- wurtzite indium(III) arsenide (P63mc): r2SCAN+rVV10 V/N 28.1 Å³ per atom; vs experiment: InAs (F-43m): volume 27.79 Å³/atom (diffraction)
- OsRuRe2 (P-6m2): r2SCAN meta-GGA V/N 14.2 Å³ per atom
- Bi4As3Se (Pm): r2SCAN+rVV10 V/N 27.7 Å³ per atom
- TlGeTe2 (P21/c): r2SCAN meta-GGA V/N 37.1 Å³ per atom
- delta-tungsten carbide: DFT (PBEsol) V/N 10.3 Å³ per atom; vs experiment: volume 10.38 Å³/atom (300 K, diffraction)
- LiGe3As3 (R3m): r2SCAN+rVV10 V/N 20.1 Å³ per atom
- Li2Zr7S9 (P-3m1): r2SCAN meta-GGA V/N 17.8 Å³ per atom
- Nb3MnS6 (P6322): r2SCAN meta-GGA V/N 18.4 Å³ per atom
- BeCo2B2 (P4/mbm): r2SCAN meta-GGA V/N 7.7 Å³ per atom
- TiGeO4 (I-4): HSE06 hybrid DFT V/N 21.3 Å³ per atom
- In3TlCd7Rb3Sb13 (R3m): r2SCAN+rVV10 V/N 32.8 Å³ per atom
- pyrochlore dysprosium titanate: r2SCAN meta-GGA V/N 11.7 Å³ per atom